Simulation summary

When YZrN2 (R-3m, no. 166) is calculated with MACE-MPA-0 (machine-learned potential), the formation energy is -1.77 eV atom⁻¹.

In the lab, CoHf (Pm-3m) shows a volume of 15.84 Å³/atom (diffraction). We ran HSE12 on B2 CoHf (Pm-3m) and found that its volume per atom is 16.6 Å3/atom.

We ran r²SCAN on MgCd2S2Te (P3m1, no. 156) (biaxially strained by +1.5% in the (0001) plane) and found that its theoretical band gap is 0.70 eV.

When Sn4CO (P2/m) is calculated with HSEsol, the electronic density of states near the Fermi level (within about 0.2 eV) is 0.246 states/eV per atom.

When YFCl2 (P63/mmc, no. 194) is calculated with LDA, the volume per atom is 19.8 Å3/atom.

We ran PET-OMAD-S (machine-learned potential) on YScZn2Ga2 (P-3m1, no. 164) and found that its c44 is 61.34 GPa, its Voigt-Reuss-Hill Poisson ratio ν_VRH is 0.204, its longitudinal sound speed in the polycrystalline material is 5.102 km/s, its polycrystalline shear wave velocity is 3.111 km/s and its Debye temperature Θ_D from the average sound velocity is 389.3 K.

When MgLaAg2Cu2 (P-3m1, no. 164) is calculated with GGA-PBEsol, the c33 is 105.2 GPa, the c44 is 26.06 GPa, the Voigt-Reuss-Hill Poisson ratio ν_VRH is 0.345, the longitudinal sound speed in the polycrystalline material is 3.969 km/s, the polycrystalline shear wave velocity is 1.930 km/s and the Debye temperature Θ_D from the average sound velocity is 241.1 K.

We ran revM06 on Cd2SeS (P-4m2) and found that its volume per atom is 27.2 Å3/atom.